Computed values

Formula; Symmetry; System; experiment; Method; Remark; Maximum zone-center phonon frequency (no LO-TO splitting) [cm-1]
NaCuSe; P4/nmm; -; -; PET-MAD-S 1.6 (machine-learned potential); without LO-TO splitting; 184
ZrTa3Si4; Pmmm; -; -; PET-OMat-S (machine-learned potential); without LO-TO splitting; 410
In3GaSe4; Cmmm; on the lattice of In3GaTe4; -; GGA-PBEsol; without LO-TO splitting; 124
Sb2Se2Te; R-3m; (0001) in-plane biaxial strain of +2%; -; PBE+D3(BJ); without LO-TO splitting; 184
wurtzite GaN; P63mc; +1.6% biaxial strain in the (10-10) plane; unstrained GaN (P63mc): highest zone-centre phonon 692 cm⁻¹ (300 K, inelastic x-ray scattering); PET-OMAD-S+D3(BJ) (machine-learned potential); without LO-TO splitting; 661
hexagonal cadmium(II) selenide; -; +1.5% [0001] uniaxial strain; -; MACE-MPA-0 (machine-learned potential); without LO-TO splitting; 160
rock-salt InN; Fm-3m; -; InN (F-43m): highest zone-centre phonon 457 cm⁻¹ (film, Raman scattering); GGA-PBEsol; without LO-TO splitting; 277
PtCu2Al3; P4/mmm; -; -; EAM (force field); without LO-TO splitting; 288